First-principles data

We ran DFT-r2SCAN on K3Ga2(PO4)3 (Pna21) and found that its conduction-band effective mass is 0.57 m₀.
When the Mg-Fe-Pd compound MgFe2Pd8 (C2/m) is calculated with DFT-r2SCAN, the d(log moment)/d(log volume) is 0.16 and the B is 161 GPa.
We ran DFT-r2SCAN on Li2PtSb (lithium platinum antimonide) (F-43m) and found that its rigidity modulus is 34.0 GPa, its Young's modulus E is 90.4 GPa, its Poisson's ratio ν is 0.33, its crystallographic density D_x is 8.75 g/cm³, its B is 88.9 GPa and its universal anisotropic index is 3.8.
As measured, NbN (Fm-3m) has a band gap of 0 eV (a metal, no gap). We ran DFT-HSE06 on WC-type NbN (P-6m2) and found that its calculated band gap E_g is 0.0 eV.
When Sr2AgAl7 (P4mm) is calculated with DFT-r2SCAN, the rigidity modulus is 41.2 GPa, the Young's modulus E is 101 GPa, the Poisson's ratio ν is 0.23, the crystallographic density D_x is 3.58 g/cm³, the B is 61.9 GPa and the universal anisotropic index is 0.12.
We ran r2SCAN+U on Cs3RbPu2Br9 (cesium rubidium plutonium bromide) (C2/m) and found that its PDOS(E_F) of plutonium 6d orbitals per eV per atom of Pu is 0.027, its PDOS(E_F) of plutonium 5f orbitals per eV per atom of Pu is 2.99 and its PDOS(E_F) of bromine 4p orbitals per eV per atom of Br is 0.025.
We ran DFT-r2SCAN on MnPd6In3 (P21/m) and found that its minimum Mn–Pd interatomic distance is 2.67 angstrom and its minimum Pd–In interatomic distance is 2.68 angstrom.
When Cu3CoO6 (Cmmm) is calculated with r2SCAN+U, the minimum Cu–O interatomic distance is 1.80 angstrom and the minimum Co–O interatomic distance is 1.96 angstrom.
When NiRh4Si2 (R-3m) is calculated with DFT-r2SCAN, the volume is 13 Å³/atom.
When LaCoRhSi2 (I-4m2) is calculated with DFT-r2SCAN, the net spin moment is 0.0 Bohr magnetons per atom.
When CaSc2In3 (P4/mmm) is calculated with DFT-r2SCAN, the K_0 is 56 GPa.
When La2HfPd9 (P4/mmm) is calculated with DFT-r2SCAN, the R(450 nm) is 53 %, the R(550 nm) is 57 %, the R(633 nm) is 54 % and the R(650 nm) is 53 %.